Calculated properties

| Formula | Symmetry | Case | Theory | Remark | Result | measured |
|---|---|---|---|---|---|---|
| VTe2 | P-6m2 | - | r²SCAN+rVV10, for the best-conducting or the mean polarisation | - | photon energy at which transitions between bands give an ε2 of 1 for the best-conducting or the mean polarisation 0.37 eV | - |
| Ag2MgGeSe4 | I-4 | - | TASK | - | theoretical excess of the least direct gap over the band gap in TASK 0.00 eV | - |
| Nd₂MgNiO₆ | P2₁/c | temperature: 300 | Boltzmann equation in the hybrid HSE06 | - | mean lattice thermal conductivity in HSE06 at 300 K 5.52 W/(m K); lattice thermal conductivity in its worst direction at 300 K by the Boltzmann equation in HSE06 5.10 W/(m K); ratio of the best direction's lattice thermal conductivity to the worst's at 300 K by the Boltzmann equation in HSE06 1.20; mean width of the phonons, as a share of their frequency, in HSE06 at 300 K 2.2 %; share of the lattice thermal conductivity that is tunnelling between modes at 300 K by the Boltzmann equation in HSE06 7.37 % | - |
| Pb₄La₂O₇ | P1̄ | - | r²SCAN with independent particles and HSE06's gap, at 589 nm | - | birefringence at 589 nm, if that lies below the direct gap 0.104; refractive index at 589 nm, if that lies below the direct gap 2.23 | - |
| Zr₂N | P4₂/mnm | (110)-oriented surface | DFT-r2SCAN | - | surface energy 2.2 J/m2 | - |
| LaY2Ge4 | Immm | - | DFT-r2SCAN | - | resistivity at 300 K of a square wire 8 nm wide in r2SCAN, with any correction for spin-orbit coupling 53.1 μΩ cm; Drude lifetime of the electrons at 300 K in r2SCAN, with any correction for spin-orbit coupling 8.9 fs; phonon-limited resistivity at 77 K by Ziman's formula in r2SCAN, with any correction for spin-orbit coupling 9.78 μΩ cm; plasma energy in r2SCAN 3.14 eV; rise of the phonon-limited resistivity with temperature at 300 K in r2SCAN, with any correction for spin-orbit coupling 0.355 % per K; ratio of the highest to the lowest resistivity by direction in r2SCAN, with any correction for spin-orbit coupling 3.56 | - |
| NiCuAl | P4mm | - | DFT-r2SCAN | - | volume 12 Å³/atom | - |
| CaCu4Al8 | I4/mmm | - | DFT-r2SCAN | - | formation energy -0.3 eV/atom | - |
| Ca₂Pt₆Si | P6₃/mmc | - | Meep, on r²SCAN | - | wire-grid extinction ratio at 365 nm 25.6 dB; wire-grid transmittance at 365 nm 66 % | - |
| PbSc₂S₄ | Pnma | - | DFT-HSE06 | - | formation energy -1.7 eV/atom | - |
| BaLaCu₁₀ | Pmmm | - | DFT-PBEsol | - | theoretical band gap 0.0 eV | - |
| orthorhombic Ti₃Sn | - | - | DFT-PBEsol | - | bulk modulus 127 GPa | - |
| Sc₆Te₂S | P2₁/c | - | DFT-PBEsol | - | phonon-limited resistivity at 300 K along the best direction 160.89 μΩ cm; ratio of the highest to the lowest resistivity by direction 1.29; phonon-limited resistivity at 77 K by Ziman's formula 31.00 μΩ cm; rise of the phonon-limited resistivity with temperature at 300 K 0.358 % per K; Drude lifetime of the electrons at 300 K 11.8 fs; plasma energy in PBEsol 1.53 eV | - |
| YVO4 | I41/amd | - | DFT-r2SCAN | - | volume 13 Å³/atom | volume 13.28 Å³/atom (diffraction) |
| BaPd2In3 | Cmcm | - | linear response in r²SCAN | - | electron-phonon coupling λ 0.51 | - |
| MgCdSn₂P₄ | I4̄ | - | TASK | - | theoretical excess of the least direct gap over the band gap in TASK 0.00 eV | - |
| Ba₁₂Ir₂Au₅ | C2/m | - | Meep, on r²SCAN | - | wire-grid extinction ratio at 365 nm 11.4 dB; wire-grid transmittance at 365 nm 59 % | - |
| SrHfGeO5 | C2/c | - | r²SCAN, of the electrons alone, at long wavelengths | - | birefringence 0.067; refractive index 1.874 | - |
| K₄ZnF₆ | R3̄c | - | DFT-r2SCAN | - | density 3.08 g/cm³; energy above competing phases 10 meV/atom; cohesive energy 3.81 eV/atom | - |
| Nd₂Ni₂Ga | Immm | - | DFT-r2SCAN | - | volume 20 Å³/atom | - |
| KLaTe₂ | R3̄m | - | DFT-r2SCAN | - | lattice thermal conductivity in its best direction at 300 K by the Boltzmann equation in r2SCAN 3.22 W/(m K) | - |
| HoNiO3 | Pnma | - | time-dependent LDA | - | main peak of electron energy loss by TDDFT 36.5 eV | - |
| Mg₃Cr₂Si₃O₁₂ garnet | - | - | DFT-HSE06 | - | theoretical band gap 5.6 eV | - |
| Ni3As2 | P-4m2 | (110) surface, no spin | DFT-r2SCAN | - | surface energy 0.5 J/m2 | - |
| Sr₂La₂O₅ | C2/c | - | DFT-r2SCAN | - | bulk modulus 97 GPa | - |
| MgMn₃Cr₈O₁₆ | P4̄m2 | - | r²SCAN+U | - | Debye mean of the sound speeds 4.26 km/s; highest sound speed in any direction 7.99 km/s; lowest sound speed in any direction 3.18 km/s; acoustic impedance of a polycrystal 36.6 MRayl; least lattice thermal conductivity at 300 K by Cahill's model 1.35 W/(m K) | - |
| K₂NaGaP₂ | Ibam | - | DFT-HSE06 | - | theoretical band gap 2.1 eV | - |
| ZnSb2O6 | P42/mnm | - | DFT-r2SCAN | - | lattice thermal conductivity along a at 300 K by the Boltzmann equation in r2SCAN 18.92 W/(m K); lattice thermal conductivity along b at 300 K by the Boltzmann equation in r2SCAN 18.92 W/(m K); lattice thermal conductivity along c at 300 K by the Boltzmann equation in r2SCAN 19.93 W/(m K); free path beyond which half of the heat is carried at 300 K by the Boltzmann equation in r2SCAN 71.9 nm; mean lattice thermal conductivity with one isotope of each element at 300 K by the Boltzmann equation in r2SCAN 19.76 W/(m K); share of the heat-carrying phonons' scattering that is by four-phonon collisions at 300 K by the Boltzmann equation in r2SCAN 5.8 % | - |
| Zr5O2N5 | C2/m | - | DFT-r2SCAN | - | plasma energy in r2SCAN 2.83 eV; resistivity at 300 K of a square wire 8 nm wide in r2SCAN 41.4 μΩ cm; phonon-limited resistivity at 77 K by Ziman's formula in r2SCAN 4.70 μΩ cm; Drude lifetime of the electrons at 300 K in r2SCAN 10.5 fs; rise of the phonon-limited resistivity with temperature at 300 K in r2SCAN 0.462 % per K; ratio of the highest to the lowest resistivity by direction in r2SCAN 8.45 | - |
| ZrVF₆ | Fm3̄m | temperature: 300 | DFT-HSE06 | without scattering by spins | lattice thermal conductivity in its best direction at 300 K by the Boltzmann equation in HSE06 4.91 W/(m K); mean lattice thermal conductivity with one isotope of each element at 300 K by the Boltzmann equation in HSE06 4.91 W/(m K); lattice thermal conductivity along a at 300 K by the Boltzmann equation in HSE06 4.91 W/(m K); lattice thermal conductivity along b at 300 K by the Boltzmann equation in HSE06 4.91 W/(m K); lattice thermal conductivity along c at 300 K by the Boltzmann equation in HSE06 4.91 W/(m K) | - |
| SnNb2O6 | C2/c | - | HSE06 with spin-orbit coupling | - | theoretical band gap 2.5 eV | optical gap 2.3 eV (powder, diffuse reflectance) |
| Hf₃Mn₂Ga₆ | Pmmn | - | DFT-r2SCAN | - | magnetic moment 0.0 μB/atom | - |